Within r2SCAN, K2SeOF4 (Cmcm) is found to have a calculated smallest direct gap of 5.679 eV. Ba2ZnAsBi (Ima2, orthorhombic) (uniaxial strain ∥ [100]: +2.4%) was studied in RPBE+D3, where its calculated smallest direct gap equals 0.411 eV. Within HSE06@PBE, AgNa3S2 (Ibam, orthorhombic) (biaxially strained by +0.5% in the (001) plane) is found to have a calculated smallest direct gap of 3.608 eV. Within HSE06, normal spinel Ga2MnO4 is found to have a calculated smallest direct gap of 3.129 eV and a largest spin moment on one atom of 4.023 μB. In experiments on it, the ordered moment is 3.6 μB (cubic, for Mn, 4.2 K). Within GW (G0W0@LDA), zinc-blende AlAs (F-43m) (at 2 GPa) is found to have a calculated smallest direct gap of 2.554 eV. Experimentally, AlAs (zinc blende, F-43m) at ambient pressure has a smallest direct gap of 2.9 eV (photoresponse of surface barrier contact). Within PBEsol, Ti3ZrO8 (C222, orthorhombic) ((010) in-plane biaxial strain of +3%, no out-of-plane cell relaxation) is found to have a calculated smallest direct gap of 2.068 eV. SiGe (I-4m2, tetragonal) ((001) in-plane biaxial strain of -2.4%, no out-of-plane cell relaxation) was studied in HSE06@PBE, where its calculated smallest direct gap equals 1.151 eV. Within GW (G0W0@PBE), InGaN2 (P-4m2) is found to have a calculated smallest direct gap of 0.577 eV. Measurements on In0.5Ga0.5N (alloy, wurtzite, P63mc) find a band gap of 1.75 eV (film, 295 K, optical absorption). wurtzite AlSb (P63mc, hexagonal) (biaxially strained by -3% in the (0001) plane) was studied in GW (G0W0@PBEsol), where its calculated smallest direct gap equals 2.080 eV. In experiments on unstrained AlSb (phase not stated), the smallest direct gap is 2.3 eV (0 K, at zone centre). Within GW (G0W0@PBE), 2H-AlN (biaxially strained by +0.5% in the (10-10) plane) is found to have a calculated smallest direct gap of 5.572 eV. As measured, unstrained AlN (2H, P63mc) has a band gap of 6.2 eV (300 K). Within LDA, Sn2SSe3 (P3m1, trigonal) is found to have a calculated smallest direct gap of 0.850 eV. molybdomenite (PbSeO3) was studied in HSEsol, where its calculated smallest direct gap equals 3.959 eV. As measured, it has a band gap of 3.17 eV. Ruddlesden–Popper TiLaKO4 was studied in r2SCAN, where its calculated smallest direct gap equals 3.019 eV. Experimentally, it has a band gap of 4.09 eV (powder). SnBaF6 (R-3, rhombohedral) (biaxially strained by -0.75% in the (0001) plane) was studied in HSE06@PBE, where its calculated smallest direct gap equals 7.754 eV. Within PBE, SnGe2Si3N8 (Pm) (-3% uniaxial strain along [100]) is found to have a calculated smallest direct gap of 2.796 eV. Within vdW-DF-cx, a 2D slab of GeSb2Se4 (remark: doubtful: the gap is so narrow that the bands may be crossed or inverted) is found to have a calculated smallest direct gap of 0.383 eV. Within HSE06, a 2D slab of ZrHfSe4 is found to have a calculated smallest direct gap of 1.096 eV. Within GW (G0W0@LDA), rock-salt RbCl (Fm-3m) (at 6 GPa) is found to have a calculated smallest direct gap of 8.315 eV. In experiments on RbCl (NaCl type, Fm-3m) at ambient pressure, the band gap is 8.2 eV. Within rev-vdW-DF2, MoWSe4 (P-3m1, trigonal) (P = 6 GPa) is found to have a calculated smallest direct gap of 1.417 eV. In the lab, MoWSe4 (alloy, P63/mmc) at ambient pressure shows a smallest direct gap of 1.6 eV (80 K, reflectance). Within HSE06, Cd2SSe (P3m1) (+1.5% uniaxial strain along [0001]) is found to have a calculated smallest direct gap of 1.737 eV. Within HSE06@PBE, Li3As (P63/mmc) is found to have a calculated smallest direct gap of 2.495 eV. Within GW (G0W0@PBEsol), MgO (P42/mnm, tetragonal) (uniaxial strain ∥ [001]: +1%) is found to have a calculated smallest direct gap of 5.649 eV. Measurements on unstrained MgO (rock-salt, Fm-3m) find a band gap of 7.8 eV (approximate). AlInGa6P2As6 (Cm) (+1.5% shear strain between [100] and [010]) was studied in LDA, where its calculated smallest direct gap equals 0.539 eV. Al2ScYN4 (Pmm2, orthorhombic) (uniaxial ε_[100] = -4.5%, ε_⊥ = 0) was studied in HSE06, where its calculated smallest direct gap equals 1.819 eV. Al2GeSiO7 (Cm) was studied in PW91, where its calculated smallest direct gap equals 3.753 eV. Within HSE06@PBE, InGa2AlSb4 (Pmm2) (-1.5% biaxial strain in the (100) plane) is found to have a calculated smallest direct gap of 0.863 eV. TiSi2GeO8 (P-1, triclinic) (lattice fixed to that of SnSi2GeO8) was studied in GW (G0W0@PBE), where its calculated smallest direct gap equals 3.562 eV. Ge2O3 (P21/c) was studied in HSE06@PBE, where its calculated smallest direct gap equals 2.900 eV. Within mBJ, K6Si2O7 (P21/c) (+0.8% uniaxial strain along [010]) is found to have a calculated smallest direct gap of 6.778 eV. Mo3WTe8 (Pmm2, orthorhombic) (uniaxial strain ∥ [001]: +1%) was studied in optB88-vdW, where its calculated smallest direct gap equals 0.845 eV. Sn4ZrSe10 (P-3m1) was studied in optB88-vdW, where its calculated smallest direct gap equals 0.747 eV. Within PBE, SiC7 (P-43m, cubic) ((001) in-plane biaxial strain of +2%, no out-of-plane cell relaxation) is found to have a calculated smallest direct gap of 2.569 eV.